At the r2SCAN meta-GGA level, HfGeO4 (I41/a) shows a cell length a of 4.854 Å, a length of lattice vector c of 10.52 Å, a ρ of 8.443 g/cm³, a nearest-neighbor distance averaged over all atoms of 1.831 Å, a minimum first-shell coordination distance d_min of Ge of 1.771 Å and a first-shell Ge bond distance (max.) of 1.771 Å. As measured, HfGeO4 (I41/a) has a = 4.862, c = 10.497 Å. At the r2SCAN meta-GGA level, tetragonal HfSn₃O₈ (P4̄m2) ([001] axis strained uniaxially by -0.5%) shows a cell length a of 3.985 Å, a length of lattice vector c of 10.36 Å, a ρ of 6.685 g/cm³, a nearest-neighbor distance averaged over all atoms of 2.053 Å, a minimum first-shell coordination distance d_min of Hf of 2.064 Å and a first-shell Hf bond distance (max.) of 2.132 Å. According to r2SCAN meta-GGA, monoclinic Ag₅Sn (P2/m) (remark: doubtful: the k-mesh, or the interpolation on it, may be too coarse) has a cell length a of 4.240 Å, a b of 4.271 Å, a length of lattice vector c of 6.413 Å and a nearest-neighbor distance averaged over all atoms of 2.902 Å. According to r2SCAN meta-GGA, orthorhombic K₂Ag₂ZrS₄ (C222) has a cell length a of 6.028 Å, a b of 13.23 Å, a length of lattice vector c of 6.008 Å, a ρ of 3.557 g/cm³, a nearest-neighbor distance averaged over all atoms of 2.685 Å and an average nearest-neighbor distance around K (CN = 18) of 3.834 Å. At the r2SCAN meta-GGA level, spinel GeSi₂N₄ shows a cell length a of 7.888 Å, a ρ of 5.003 g/cm³, a nearest-neighbor distance averaged over all atoms of 1.871 Å, a minimum first-shell coordination distance d_min of Si of 1.885 Å and a first-shell Si bond distance (max.) of 1.885 Å. At the r2SCAN meta-GGA level, trigonal Ga₂Al₂P₃Sb (P3m1) shows a cell length a of 3.970 Å, a length of lattice vector c of 13.12 Å, a ρ of 3.784 g/cm³ and a nearest-neighbor distance averaged over all atoms of 2.401 Å. According to r2SCAN meta-GGA, tetragonal Ac₂SeSBr₂ (P4̄m2) (+0.5% equibiaxial strain in (001)) has a cell length a of 5.223 Å, a length of lattice vector c of 7.388 Å, a ρ of 5.973 g/cm³, a nearest-neighbor distance averaged over all atoms of 3.150 Å, a minimum first-shell coordination distance d_min of Br of 3.385 Å and a first-shell Br bond distance (max.) of 3.694 Å. According to r2SCAN+D3(BJ), laitakarite (Bi₄Se₃) (R3̄m) ([11̄00] axis strained uniaxially by -1.5%) has a cell length a of 4.225 Å, a length of lattice vector c of 41.10 Å, a ρ of 8.330 g/cm³, a nearest-neighbor distance averaged over all atoms of 2.935 Å, a minimum first-shell coordination distance d_min of Se of 2.870 Å and a first-shell Se bond distance (max.) of 3.082 Å. Experiment gives unstrained Bi4Se3 (hexagonal axes, R-3m) a = 4.27, c = 40 Å (single crystal, X-ray diffraction). At the HSE06 hybrid DFT level, trigonal Pb₃Zr₂TiO₉ (P3m1) shows a cell length a of 5.773 Å, a length of lattice vector c of 7.194 Å, a ρ of 7.965 g/cm³ and a nearest-neighbor distance averaged over all atoms of 2.063 Å. At the r2SCAN meta-GGA level, rhombohedral ordered MgS₀.₅Se₀.₅ (R3̄m) (+1% equibiaxial strain in (0001)) shows a cell length a of 3.806 Å, a length of lattice vector c of 18.37 Å, a ρ of 3.451 g/cm³, a nearest-neighbor distance averaged over all atoms of 2.662 Å, a minimum first-shell coordination distance d_min of Mg of 2.645 Å and a first-shell Mg bond distance (max.) of 2.712 Å. At the HSE06 hybrid DFT level, cubic Be₃ZnTe₄ (P4̄3m) shows a cell length a of 5.763 Å, a ρ of 5.230 g/cm³ and a nearest-neighbor distance averaged over all atoms of 2.480 Å. According to rVV10, monoclinic ordered GeS₀.₅Se₁.₅ (Cm) has a cell length a of 11.01 Å, a b of 6.165 Å, a length of lattice vector c of 6.019 Å, a ρ of 4.014 g/cm³, a nearest-neighbor distance averaged over all atoms of 2.353 Å and a lattice angle β of the conventional cell of 123.0 °.